Computed values

Formula & Symmetry & System & Theory & Remark & Result & experiment \\
\hline
NiAs-type CuSn & - & (0001) biaxial strain, ε_∥ = +2%, ε_⊥ = 0 & MS-B86bl & - & density of states within about 0.2 eV of the Fermi level 0.332 states/eV per atom; mean Fermi velocity 11.76 10⁵ m/s; energy relative to the unstrained cell 6.499 meV/atom; mean in-plane stress, positive in tension 3.896 GPa & - \\
Pb3Si5 & I-42m, #121 & at the lattice parameters of Sn3Si5 & HSE06 & - & computed band gap 0.58 eV & - \\
AsB4N2P & P3m1, #156 & under +1.5% shear between [11-20] and [0001] & LDA & - & density of states within about 0.2 eV of the Fermi level 0.063 states/eV per atom & - \\
Zr2NbPd & P4/mmm & - & PBEsol & - & lowest optical phonon at the zone centre (negative if imaginary) 115.7 cm⁻¹; resistivity from phonons at 300 K (in the basal plane) 22.89 μΩ cm; resistivity from phonons at 300 K (along c) 31.28 μΩ cm; electron-phonon coupling constant λ 0.509; electrons' mean free path at 300 K 4.564 nm & - \\
t-LaNbO4 & - & +3% uniaxial strain parallel to [001] & HSE06 & - & computed band gap 5.78 eV & unstrained LaNbO4 (monoclinic fergusonite, C2/c): band gap = 4.35 eV (powder, UV-vis diffuse reflectance) \\
La2P2PdPt & P-6m2, #187 & -2% (0001) biaxial strain & PBEsol & - & density of states within about 0.2 eV of the Fermi level 0.469 states/eV per atom; mean in-plane stress, positive in tension -5.033 GPa & - \\
B19 AuTi & - & (100) biaxial strain, ε_∥ = -3%, ε_⊥ = 0 & HSE06 & - & net magnetic moment 0.64 μB/atom & - \\
AuCuTiZn & F-43m, #216 & - & PET-OMat-S (machine-learned potential) & - & volume 15.1 Å³/atom & - \\
Ag2CdSc & P4mm, #99 & - & r2SCAN & - & density 8.005 g/cm³; mean distance to the nearest neighbour 2.889 Å; lattice constant a 3.450 Å; lattice constant c 6.502 Å; mean distance from the Cd site to its 14 nearest neighbours 3.149 Å & - \\
HfSe2 & R-3m, #166 & - & rVV10 & - & volume 26.4 Å³/atom & - \\
SrPtBi2 & Cmmm & - & optB88-vdW & - & formation energy -0.61 eV/atom & - \\
PbO & Imm2 & +1.6% biaxial strain in the (001) plane & TPSS & - & computed smallest direct gap 1.366 eV & unstrained PbO (P4/nmm): smallest direct gap = 2.84 eV (300 K, optical absorption) \\
CaO8SnSrTi2 & Cm, #8 & - & SCAN0 & - & computed smallest direct gap 5.888 eV & - \\
Sr2YAgSe4 & P2/m & at 4 GPa & GW (G₀W₀@HSE06) & - & computed band gap 1.88 eV & - \\
Mg3O5Zn2 & Immm, #71 & under an applied pressure of 4 GPa & PBEsol & without LO-TO splitting & highest zone-center phonon frequency 596 cm-1 & - \\
As2BaCaSr & Cmc21, #36 & - & r2SCAN & - & hole mass (harmonic mean over directions) 0.609 m_e & - \\
Mo2N2TiZr & Pm, #6 & - & WC & - & computed band gap 0.00 eV & - \\
At4Se3TeY4 & Cm, #8 & - & optB86b-vdW & doubtful: it includes the strain energy of another functional's geometry & formation energy -1.56 eV/atom & - \\
Sr2MnSnO6 & I4/m & -1.2% biaxial strain in the (001) plane & PET-OMat-S (machine-learned potential) & - & energy relative to the unstrained cell 3.163 meV/atom; mean in-plane stress, positive in tension -3.362 GPa & - \\
LaOSe & I4/mmm, #139 & - & r2SCAN & - & volume 22.3 Å³/atom & - \\
CaGa2O4 & P21, #4 & - & PBEsol & - & bulk modulus 50 GPa & - \\
AgCuIn2Te4 & I-4 & at 4 GPa & HSE06 & - & lattice constant a 6.210 Å; lattice constant c 12.43 Å; density 6.316 g/cm³; mean distance to the nearest neighbour 2.617 Å & - \\
Ca4AsSe2Cl & I4/mmm & - & PBEsol & - & volume 25.2 Å³/atom & - \\
CuHfSn & P63mc, #186 & - & HSE06 & - & volume 18.5 Å³/atom & - \\